With HSE06@PBE, we obtain for LiSbO2 (P4mm, #99) (remark: doubtful: the step to a band edge, which was taken from another method's bands, may not hold here) a computed band gap of 1.97 eV. With HSE06@PBE, we obtain for Rb2PdCl6 (Fm-3m) (on the lattice of Cs2PdCl6) a computed smallest direct gap of 2.691 eV. Calculations on Ru3Ta (Pm-3m, #221) with GGA-PBE yield a density of states within about 0.2 eV of the Fermi level of 1.155 states/eV per atom and a mean Fermi velocity of 4.570 10⁵ m/s. Calculations on CoNi5Si2Ge (Amm2, #38) with GGA-PBEsol yield a formation energy of -0.49 eV per atom. With PBEsol+D3(BJ), we obtain for 6H-CdI2 (P-3m1, #164) (remark: doubtful: it includes the strain energy of another functional's geometry) a formation energy of -0.93 eV per atom. Measurements on CdI2 (hexagonal) find a formation enthalpy of -203.3 kJ/mol (298 K). With PET-MAD-S 1.6 (machine-learned potential), we obtain for Hf2K2O5 (Pnna, #52) ((001) plane strained biaxially by -0.75%) an energy relative to the unstrained cell of 1.171 meV/atom and a mean in-plane stress, positive in tension of -1.675 GPa. With GGA-PBEsol, we obtain for SnHfO4 (Pmma, #51) ((100) plane strained biaxially by -1.5%) a computed smallest direct gap of 3.175 eV. Calculations on AlGaBN3 (P3m1, #156) with GGA-PBE yield a hole mass (harmonic mean over directions) of 0.571 m_e. Calculations on Zr3HfO8 (P-4m2) with SevenNet-l3i5 (machine-learned potential) yield a formation energy of -3.35 eV per atom. With DFT-LDA, we obtain for Ga2Zn2Se5 (P-3m1, #164) a computed band gap of 0.00 eV. With GGA-PBE, we obtain for smithsonite (ZnCO3) (remark: without LO-TO splitting) a highest zone-center phonon frequency of 1370 cm⁻¹. When it is measured, the highest zone-centre phonon is 1408 cm⁻¹ (powder, Raman). Calculations on Al2Zn (P-3m1, #164) ((0001) plane strained biaxially by -1%) with PET-OMAD-S (machine-learned potential) yield a volume of 15.4 Å³ per atom. Calculations on GeSi4 (R3m) (+2% biaxial strain in the (10-10) plane) with HSE yield a computed band gap of 0.85 eV. Measurements on Si0.8Ge0.2 (alloy, amorphous) find an optical gap of 1.62 eV (film, hydrogenated (a-Si1-xGex:H), glow discharge). Calculations on RuSnLaKO6 (F-43m, #216) with GGA-PBEsol yield a density of 6.502 g/cm³, a mean distance to the nearest neighbour of 2.138 Å, a lattice constant a of 7.960 Å and a mean distance from the Sn site to its 6 nearest neighbours of 2.019 Å. With GGA-PBEsol, we obtain for Mg2Cu (P6222) (+2% uniaxial strain along [1-100]) a volume of 17.8 Å³ per atom. Measurements on unstrained Mg2Cu (Fddd) find a volume of 18.22 Å³/atom (diffraction). With GGA-PBEsol, we obtain for TaVO4 (Cmc21, #36) a net magnetic moment of 0.33 μB per atom. Calculations on trigonal Ge2Sb2Te5 (under +1.8% shear between [11-20] and [0001]) with PBE0@PBE (remark: doubtful: the k-points may have missed a band edge, or a crossing of bands) yield a computed smallest direct gap of 1.033 eV. In experiments on unstrained Ge2Sb2Te5 (hexagonal, P-3m1), the optical gap is 0.5 eV. With DFT-LDA, we obtain for BiSeCl (Pnma, #62) a computed band gap of 1.50 eV. Calculations on cubic perovskite HfPbO3 (initialized in Pm-3m symmetry) with GGA-PBE yield a shear modulus (Hill average) of 86.06 GPa, a Young's modulus (Hill average) of 220.1 GPa, an elastic constant C11 of 324.5 GPa, an elastic constant C12 of 86.47 GPa and an elastic constant C44 of 69.11 GPa. With GGA-PBEsol, we obtain for spinel Ga2MgO4 a formation energy of -2.22 eV per atom. With EAM (force field), we obtain for L12 Pt3Fe (Pm-3m, #221) (remark: not the ground state) a volume of 13.9 Å³ per atom. In the lab, it shows a volume of 14.42 Å³/atom (diffraction). With DFT-LDA, we obtain for Sn3Si5 (P-43m, #215) a formation energy of 0.13 eV per atom. With MACE-MPA-0 (machine-learned potential), we obtain for a nanosheet of ZrSSe a mean in-plane Young's modulus of the sheet of 62.30 N/m. With GGA-PBEsol, we obtain for NaScTe2 (I4/mcm) (on the lattice of NaAlTe2) a mean distance to the nearest neighbour of 2.925 Å and a mean distance from the Sc site to its 4 nearest neighbours of 2.770 Å. With rev-vdW-DF2, we obtain for 2H-SiC (P63mc, #186) (starting from the wurtzite structure) a shear modulus (Hill average) of 185.9 GPa, a Young's modulus (Hill average) of 433.1 GPa, an energy relative to the P-6m2 structure of -526.1 meV/atom, a Poisson's ratio (Hill average) of 0.165 and a Vickers hardness (empirical estimate) of 28.07 GPa. In experiments on SiC (phase not stated), the shear modulus is 179 GPa (298 K) and the Young's modulus is 450 GPa (bulk form). In experiments on SiC (α, P63mc), the Poisson's ratio is 0.19 (ceramic) and the Vickers hardness is 2400 kgf/mm² (pressureless-sintered dense commercial ceramic). With HSE06@PBE, we obtain for a nanosheet of ZrSe2 (uniaxial ΔL/L_0 = +6% along the in-plane direction orthogonal to a shortest lattice vector) a computed smallest direct gap of 1.728 eV. Calculations on PbNdZnTaO6 (F-43m) (at 15 GPa) with GGA-PBE yield a net magnetic moment of 0.30 μB per atom. Calculations on a nanosheet of TiWZr2Se8 with DFT-LDA yield a work function of 5.26 eV. Calculations on RbBiO3 (Pm-3m) with GGA-PBEsol yield a density of states within about 0.2 eV of the Fermi level of 0.412 states/eV per atom, a shear modulus (Hill average) of 72.53 GPa, a Young's modulus (Hill average) of 172.7 GPa, an elastic constant C11 of 231.0 GPa, an elastic constant C12 of 24.05 GPa and an elastic constant C44 of 56.99 GPa. With MACE-MPA-0+D3(BJ) (machine-learned potential), we obtain for GaP (R-3m) (-0.5% biaxial strain in the (11-20) plane) an energy relative to the unstrained cell of 0.543 meV/atom and a mean in-plane stress, positive in tension of -0.851 GPa. With SCAN, we obtain for a nanosheet of HfWTe4 (under an in-plane biaxial strain of +1.5%) a work function of 5.29 eV. Calculations on Ga3AlP2Sb2 (Amm2) with r²SCAN yield a volume of 24.4 Å³ per atom.